Calculated properties

With DFT-PBEsol, we obtain for Gd2B3C2 [Cmmm, no. 65] a DOS near EF (about ±0.2 eV) of 0.325 states/eV per atom, a spin polarisation in the vicinity of the Fermi level of -5.77 % and a largest local magnetic moment (spin contribution) of 6.925 μB.
With DFT-HSE06, we obtain for Ir2NpSi2 [P4/nmm, no. 129] (+2.25% uniaxial strain along [001]) (remark: not the ground state) a calculated band gap of 0.00 eV.
With SOGGA11, we obtain for ThNa2Sb2 [P-3m1, no. 164] (+0.75% shear strain between [1-100] and [11-20]) (remark: doubtful) an electron effective mass m* of 0.43 m_0.
With r2SCAN+rVV10, we obtain for TaHfSeTe3 [Pm, no. 6] (+2% biaxial strain in the (001) plane) a volume per atom of 28.3 A^3/atom.
Calculations on AgGaSTe [Ima2] (at 4.5 GPa) with DFT-PBEsol (remark: doubtful: the gap is so narrow that the bands may be inverted) yield an electron effective mass m* of 0.23 m_0.
Calculations on FeLi2Br5 [Cm, no. 8] with DFT-PBEsol yield a volume per atom of 26.5 A^3/atom.
Calculations on Fe6PtCo [P-6m2, no. 187] with PET-OMat-S (machine-learned potential) (remark: not the ground state) yield a VRH shear modulus G of 68.61 GPa, a polycrystalline Young's modulus (Hill) of 180.9 GPa, an elastic constant C11 of 300.7 GPa, an elastic constant C12 of 158.9 GPa, an elastic constant C13 of 88.90 GPa and an elastic constant C33 of 246.0 GPa.
Calculations on TiPbLa2O6 [R3, no. 146] with r2SCANh yield a calculated direct band gap of 3.689 eV and an optical transition energy (median) of 7.705 eV.
With HSE06+D3(BJ), we obtain for C22H2F10O2Se3 [P-1] (remark: doubtful: the cell isn't fully relaxed) a calculated band gap of 2.46 eV.
With WC, we obtain for AuAgCs2Te2 [P-6m2, no. 187] a K0 of 30 GPa.
Calculations on PdAl2 [Fm-3m] (at 8 GPa) with DFT-r2SCAN yield a DOS near EF (about ±0.2 eV) of 0.354 states/eV per atom and a Fermi-surface average of vF of 11.26 10⁵ m/s.
With PBEsol+SOC, we obtain for cubic CuLaO3 a DOS near EF (about ±0.2 eV) of 0.225 states/eV per atom.
With HISS, we obtain for Sn4CGe3 [P3m1, no. 156] (+3.6% shear strain between [0001] and [1-100]) a calculated band gap of 0.00 eV.
With OFR2, we obtain for Al2Rh4MnCr [P4/mmm, no. 123] a volume per atom of 13.3 A^3/atom.
With PET-OMat-S (machine-learned potential), we obtain for ScRuIn5 [P4/mmm] a K0 of 74 GPa.
With DFT-r2SCAN, we obtain for Na3SbO4 [P-43n] an electron effective mass m* of 0.43 m_0.
Calculations on HfP2O6F2 [P-3m1] with DFT-r2SCAN (remark: doubtful) yield a hole conductivity effective mass (directional harmonic mean) of 2.144 m_0.
With DFT-r2SCAN, we obtain for NiRh8 [I4/mmm, no. 139] a DOS near EF (about ±0.2 eV) of 1.470 states/eV per atom.
With DFT-PBEsol, we obtain for zinc(II) sulfide [P3m1, no. 156] (-1% biaxial strain in the (10-10) plane) an electron effective mass m* of 0.17 m_0. Experiment gives unstrained ZnS (hexagonal (C6v)) an electron mass of 0.28 m_e (single crystal).
Calculations on Ni3CoMgO8 [R-3m, no. 166] (+3% biaxial strain in the (11-20) plane) with DFT-HSE06 yield a volume per atom of 10.5 A^3/atom.
With DFT (LDA), we obtain for L12 SnNi3 (+2.4% uniaxial strain along [001]) (remark: doubtful: the average over energy may be far from the value at the Fermi level itself, and can even change the other way) a DOS near EF (about ±0.2 eV) of 0.698 states/eV per atom.
Calculations on HfTi2CrN4 [Cmmm, no. 65] (+0.5% uniaxial strain along [010]) with DFT-PBEsol yield a volume per atom of 9.6 A^3/atom.
Calculations on UAsTe [P4/nmm, no. 129] (+4.5% biaxial strain in the (001) plane, other dimensions held) with AM05+SOC yield a net magnetization of 0.60 μB per atom. Measurements on unstrained UAsTe (I4/mmm) find a saturation moment per atom of 0.43 μB (magnetization).
Calculations on Ga2ZnCo9 [P4/mmm, no. 123] with PET-OMat-S (machine-learned potential) yield a K0 of 173 GPa.